DFT results

beta-sodium disulfide
functional: SCAN
energy of formation: -1.02 eV per atom
lab value: formation enthalpy -398 kJ/mol (powder, 298.15 K, experimental value quoted from the National Bureau of Standards tables)

monoclinic samarium oxide, on the r2SCAN structure
functional: HISS
remark: 4f levels left out
calculated least direct gap: 6.14 eV
lab value: Sm2O3 (B-form, C2/m): optical gap 5.04 eV (film, 298 K, UV absorption edge)